Calculations on SnY2N (R-3m, rhombohedral) with r2SCAN+D3(BJ) yield a calculated band gap of 0.00 eV.
With mTASK, we obtain for WLiRbO4 (I-4, tetragonal) (-3.6% uniaxial strain along [001]) a calculated band gap of 6.77 eV.
Calculations on V2Ca2O7 (C2/m, monoclinic) with HSE06 hybrid DFT yield a calculated band gap of 4.74 eV. As measured, V2Ca2O7 (P-1) has a band gap of 2.67 eV (powder, UV-visible absorption edge).
With HISS, we obtain for NiMo3 (Pm-3n, cubic) a calculated band gap of 0.00 eV.
Calculations on TlSeS (P21/c, monoclinic) with DFT-LDA yield a calculated band gap of 0.51 eV.
With HSE06 hybrid DFT, we obtain for AlAgSTe (Cc, monoclinic) a calculated band gap of 2.41 eV.
Calculations on Al8CoFeMn2 (I4/mmm, tetragonal) with PBEsol+SOC yield a calculated band gap of 0.00 eV.
Calculations on Mn2CoZn (P4mm) (at 10 GPa) with DFT-LDA yield a calculated band gap of 0.00 eV.
Calculations on ordered Sn0.25Si0.75 (C2/m, monoclinic) with GAM yield a calculated band gap of 0.33 eV.
Calculations on Bi2TeO6 (Ccce) with HSE06 hybrid DFT yield a calculated band gap of 2.75 eV.
Calculations on AlInS3 (R3m, rhombohedral) with rev-vdW-DF2 yield a calculated band gap of 1.68 eV.
With HISS, we obtain for Co3HfB (Pm-3m, cubic) a calculated band gap of 0.00 eV.
Calculations on Pd3Ge (Pm-3m) with HSE06 hybrid DFT yield a calculated band gap of 0.00 eV.
Calculations on HgNa2SiS3Te (Cm, monoclinic) (on the lattice of Ag2HgSiS3Te) with HSE06 hybrid DFT yield a calculated band gap of 1.79 eV.
Calculations on Au3FrSeS (Cm, monoclinic) with DFT (PBEsol) yield a calculated band gap of 1.70 eV.
Calculations on Al4PN3 (P-43m, cubic) with LAK yield a calculated band gap of 0.38 eV.
With r2SCAN-L, we obtain for PtRu (P4/mmm, tetragonal) a calculated band gap of 0.00 eV.
With HISS, we obtain for cubic Laves phase Cr2Nb (+1.5% biaxial strain in the (001) plane, other dimensions held) a calculated band gap of 0.00 eV.
With HSE06 hybrid DFT, we obtain for Zn2RhScLa2 (I4/mmm, tetragonal) a calculated band gap of 0.00 eV.
Calculations on SnAg3Ca2 (R-3m, rhombohedral) with r2SCAN meta-GGA yield a calculated band gap of 0.00 eV.
With DFT-LDA, we obtain for Be2CaAs2 (P-3m1, trigonal) a calculated band gap of 0.55 eV.
Calculations on SrCu2SiS3Se (P1) with mTASK yield a calculated band gap of 2.56 eV.
Calculations on half-Heusler CoTiAs (F-43m, cubic) with r2SCAN meta-GGA yield a calculated band gap of 1.45 eV.
With HSE12, we obtain for GaAgW (P4/nmm, tetragonal) a calculated band gap of 0.00 eV.